First-principles data

- MgV2O6 [C2/m]: DFT-HSE06 (remark: without LO-TO splitting) highest Γ-point phonon frequency 1058 cm⁻¹; vs measured: highest zone-centre phonon = 922 cm⁻¹ (monoclinic brannerite-type, powder, 300 K, Raman)
- rhombohedral Ga2TeS [R3m], at 4 gigapascals: mBEEF calculated min. direct gap 0.895 eV